DFT results

We ran PBEsol on rhombohedral NbVCSi (space group R3m) and found that its volume per atom is 12.7 Å³/atom.
In experiments on InMn3C (Pm-3m), a = 3.997 Å (room-temperature powder XRD). When cubic InMn₃C (space group Pm3̄m) (ferromagnetic) is calculated with PBEsol, the a is 3.866 angstrom, the density is 8.380 g/cm3 and the average nearest-neighbor distance is 2.093 angstrom.